Simulation summary

1. GeSi3C (R3m), +3.6% equibiaxial strain in (0001): MACE-MPA-0 (machine-learned potential) V/N 17.6 A^3/atom
2. cotunnite-type calcium fluoride: PBE+D3(BJ) V/N 12.4 A^3/atom; vs measured: CaF2 (Fm-3m): volume 13.59 Å³/atom (298 K, diffraction)
3. Ni3Co3FeMn (R-3m), -0.8% equibiaxial strain in (0001): MEAM (force field) V/N 11.1 A^3/atom
4. sodium zinc orthosilicate (C2221): PBEsol V/N 12.8 A^3/atom; vs measured: Na2ZnSiO4 (Pc): volume 12.51 Å³/atom (diffraction)
5. Cd3S2Se (P3m1), -2% equibiaxial strain in (10-10): PBEsol V/N 25.3 A^3/atom
6. Al3B5As8 (Pm): r²SCAN V/N 17.1 A^3/atom
7. brookite titanium dioxide, -0.8% equibiaxial strain in (010): MACE-MPA-0+D3(BJ) (machine-learned potential) V/N 10.8 A^3/atom; vs measured: unstrained TiO2 (Pbca): volume 10.72 Å³/atom (diffraction)
8. W7Mo (P-4m2), +2% uniaxial strain along [110]: EAM (force field) V/N 16.7 A^3/atom